DFT results

* SrMg2P2 [P-3m1, no. 164]: DFT (r2SCAN) volume 23.1 Å³ per atom
* Sc3S [Cmcm, no. 63]: DFT (r2SCAN) (remark: the magnetic order is undecided) largest atomic moment 0.16 μB, magnetisation 0.00 T, size of the spin polarisation at Fermi level 0.00 %, lead of parallel spins over the best other order -2 meV per magnetic atom
* Mg2ZnS3 [Cc, no. 9]: r2SCAN with independent particles and HSE06's gap, where absorption reaches 1 per μm photon energy at which absorption reaches 1 per μm 4.13 eV
* CuAlBr4 (copper(I) tetrabromoaluminate) [P-42c, no. 112]: DFT (r2SCAN) volume 29.3 Å³ per atom [lab value: volume 29.04 Å³/atom (293 K, diffraction)]